First-principles data

DFT (r2SCAN) gives NaCr5Se8 (C2/m) a magnetic moment of 1.07 μB/atom.
DFT (r2SCAN) gives CaMnFeGe2 (Cmme) a magnetic moment of 0.00 μB/atom.
DFT (r2SCAN) predicts that InPaF6 (R-3m) has a magnetic moment of 0.00 μB/atom.
DFT (r2SCAN) predicts that Th7Fe3 (P63mc) has a magnetic moment of 0.00 μB/atom.
DFT-PBEsol predicts that Nb2O3 (R-3c) has a magnetic moment of 0.00 μB/atom.
r2SCAN+U predicts that Li2CrO3 (P-1) (remark: the magnetic order is undecided) has a magnetic moment of 0.11 μB/atom.
hybrid DFT (HSE06) gives Li2Mg(CO3)2 (P-1) a magnetic moment of 0.00 μB/atom.
DFT (r2SCAN) predicts that L12 Ni3Ge has a magnetic moment of 0.00 μB/atom.
DFT (r2SCAN) gives PuMgNi4 (F-43m) a magnetic moment of 0.67 μB/atom.
DFT-PBE gives ScCoSi2 (Pnma) a magnetic moment of 0.00 μB/atom.
r2SCAN+U predicts that MnFeI2F2 (I4122) has a magnetic moment of 0.00 μB/atom.
DFT (r2SCAN) gives NdCuW2O8 (P-1) (remark: 4f moments left out) a magnetic moment of 0.00 μB/atom.
DFT-PBE predicts that SrRhAl2 (Cmcm) has a magnetic moment of 0.00 μB/atom.
DFT (r2SCAN) gives Fe6ZnAs (Fm-3m) a magnetic moment of 2.00 μB/atom.
r2SCAN+rVV10 gives VF2 (P-3m1) a magnetic moment of 0.00 μB/atom.
DFT (r2SCAN) predicts that MgCd2Pb (P4/mmm) has a magnetic moment of 0.00 μB/atom.
DFT (r2SCAN) gives ZrCoAs (Pnma) (remark: the magnetic order is undecided) a magnetic moment of 0.00 μB/atom.
DFT (r2SCAN) predicts that Li5SrMgN3 (R3m) has a magnetic moment of 0.00 μB/atom.
r2SCAN+U gives BiCrO3 (bismuth chromite) (C2) a magnetic moment of 0.50 μB/atom. As measured, BiCrO3 (C2/c) has a saturation moment per atom of 0.01 μB (in a saturating field, approximate weak net moment of antiferromagnet, below 120 K).
DFT (r2SCAN) gives V3CoB2 (Pmm2) a magnetic moment of 0.36 μB/atom.
rev-vdW-DF2 gives Tl3SbO3 (P31m) a magnetic moment of 0.00 μB/atom.
DFT (r2SCAN) predicts that MnCoGe (P4/nmm) has a magnetic moment of 0.00 μB/atom. As measured, MnCoGe (Pnma) has a saturation moment per atom of 1.387 μB (polycrystal, 5 K, SQUID magnetometry).
HSEsol predicts that K4NaAl5Te10 (I-4) has a magnetic moment of 0.00 μB/atom.
DFT (r2SCAN) predicts that beta-silver(I) telluride (P21/c) has a magnetic moment of 0.00 μB/atom.